Simulation summary

Compound & Symmetry & Theory & r2SCAN electronic dielectric constant & observed \\
\hline
SbAsTe2Se & No. 160 & r²SCAN & 32.86 & - \\
ZnAl2Se4 & No. 8 & r²SCAN & 4.75 & - \\
Li3VO4 & No. 31 & r²SCAN & 3.07 & - \\
CuHgSbSe3 & No. 9 & r²SCAN & 14.56 & - \\
anti-Ruddlesden-Popper Ca4Sb2O & No. 139 & r²SCAN & 7.69 & - \\
thortveitite (Sc2Si2O7) & No. 12 & r²SCAN & 3.33 & - \\
Mg2BN2F & No. 166 & r²SCAN & 2.67 & - \\
Bi2O3 & No. 146 & r²SCAN & 4.86 & - \\
LiWSbO6 & No. 60 & r²SCAN & 3.88 & - \\
RbPaS3 & No. 221 & r²SCAN & 7.21 & - \\
SrCO3 & No. 176 & r²SCAN & 2.27 & - \\
InSe & No. 87 & r²SCAN & 6.94 & InSe (R3m): electronic permittivity 7.4 (in the basal plane) \\
Zn2Ti3O8 & No. 4 & r²SCAN & 3.57 & - \\
RhTaO4 & I41md & r²SCAN & 7.59 & - \\
AlPO4 & No. 82 & r²SCAN & 2.09 & AlPO4 (P3221): electronic permittivity 2.32 (in the basal plane, optical value quoted from Weber's handbook) \\
CaC2 & No. 2 & r²SCAN & 7.36 & - \\
Ca2Sb2O7 & Fd-3m & r²SCAN & 3.94 & - \\
LiPaUO6 & C2/m & r²SCAN & 5.93 & - \\
NaSbO(O2) & No. 12 & r²SCAN & 3.52 & - \\
NbPO5 & No. 15 & r²SCAN & 4.22 & - \\
CaCo2O4 & No. 91 & r²SCAN & 6.49 & - \\
BaC2 & I-4m2 & r²SCAN & 3.12 & - \\
BaZrSe3 & No. 62 & r²SCAN & 10.07 & - \\
Sc3In3N2O2F20 & P-1 & r²SCAN & 2.42 & - \\
CsMg(BF4)3 & No. 148 & r²SCAN & 1.81 & - \\
Ba3Sb2 & No. 122 & r²SCAN & 9.56 & - \\
Y2O3 & No. 70 & r²SCAN & 3.54 & Y2O3 (Ia-3): electronic permittivity 3.64 \\
CaCO3 & C2221 & r²SCAN & 3.08 & CaCO3 (R-3c): electronic permittivity 2.63 (in the basal plane, infrared reflectance) \\
Cu3VO4 & I-42m & r²SCAN & 10.21 & - \\
CaSeO4 & No. 64 & r²SCAN & 2.84 & - \\
layered hexagonal AlN & No. 194 & r²SCAN & 4.30 & AlN (P63mc): electronic permittivity 4.6 \\
SrZrO3 & No. 15 & r²SCAN & 3.28 & - \\